{"compound": "BaSrHf2O6", "space_group": "Fm-3m", "method": "GGA-PBE", "me* [m_e]": 0.48}
{"compound": "ordered AuZn₀.₇₅Cd₀.₂₅", "space_group": "R3̄m", "method": "GGA-PBEsol", "density [g/cm^3]": 13.94, "mean nearest-neighbor separation [angstrom]": 2.785, "unit-cell parameter a [angstrom]": 5.827, "lattice parameter c [angstrom]": 13.32, "average distance between Cd and its 12 nearest neighbours [angstrom]": 2.849, "average distance between Zn and its 12 nearest neighbours [angstrom]": 2.849}
{"compound": "GaCaGeH (112̄0) surface", "space_group": "P3m1", "system": "4.2 Å film", "method": "GGA-PBE", "valence band maximum below the vacuum level [eV]": 4.06}
{"compound": "ordered InP₀.₅Sb₀.₅", "space_group": "P4̄m2", "system": "Sn substituting for In (Sn_{In}), 6.25% Sn", "method": "GGA-PBE", "unit-cell parameter a [angstrom]": 4.465, "lattice parameter c [angstrom]": 6.311, "average nearest-neighbor distance at the 4-coordinate dopant site [angstrom]": 2.749, "relative change in mean atomic volume [%]": 0.691}
{"compound": "WC-type NbN", "space_group": "P-6m2", "system": "V substituting for Nb, 1 in 18", "method": "SevenNet-0 (machine-learned potential)", "substitution energy [eV]": 0.64}
{"compound": "AlN (112̄0) surface", "system": "4.7 Å film", "method": "HSE03", "valence band maximum below the vacuum level [eV]": 5.99, "expt.": "AlN (P63mc): ionisation energy 9.5 eV (air-exposed epitaxial film, unchanged after sputter and anneal, synchrotron ARUPS)"}
{"compound": "MgTa2O6", "space_group": "P42/mnm", "system": "(001) surface, 4.6 Å film", "method": "GGA-PBEsol", "calculated minimum direct energy gap [eV]": 1.534, "expt.": "MgTa2O6 (P42/mnm): optical gap 4.28 eV (at an unstated temperature, from the absorption edge in transmission, on a single crystal)"}
{"compound": "Ge₂SbAuTe₅ (112̄0) surface", "space_group": "P3m1", "system": "4.3 Å film", "method": "GGA-PBE", "calculated Eg [eV]": 0.31}
{"compound": "CoAgAl2", "space_group": "P4mm", "system": "(110) surface, 9.0 Å film", "method": "GGA-PBE", "magnetic moment per atom [μB per atom]": 0.11}
{"compound": "MgS", "space_group": "F4̄3m", "method": "PBE+D3", "calculated Eg [eV]": 3.50}
{"compound": "SbSeI", "space_group": "Pnma", "method": "PBE+D3(BJ)", "remark": "doubtful", "reciprocal of the direction-averaged inverse hole effective mass [m_e]": 0.647}
{"compound": "4H diamond (C)", "space_group": "P6₃/mmc", "system": "(0001) surface, 12.4 Å film, hydrogen-capped", "method": "PW91", "electron affinity (EA) [eV]": 0.92}
{"compound": "SnTiO₄", "space_group": "Cmmm", "method": "MACE-MPA-0 (machine-learned potential)", "V/N [Å^3/atom]": 11.6}
{"compound": "ordered Sb₂S₁.₅Te₁.₅", "space_group": "Cm", "method": "DFT-LDA", "remark": "doubtful: it includes the strain energy of another functional's geometry", "ΔEf [eV per atom]": -0.18}
{"compound": "Cs2Y2Hg2Se3S3", "space_group": "Cm", "method": "vdW-DF-cx", "reciprocal of the direction-averaged inverse hole effective mass [m_e]": 0.498, "mixing enthalpy with respect to Cmcm CsYHgSe₃ and Cmcm CsYHgS₃ [meV per atom]": 10.12}
{"compound": "B₂NP (112̄0) surface", "space_group": "P3m1", "system": "5.8 Å film", "method": "GGA-PBE", "mean nearest-neighbor separation [angstrom]": 1.570, "slab thickness d between the centres of the outermost atoms [angstrom]": 5.449, "shortest interatomic contact [angstrom]": 1.447}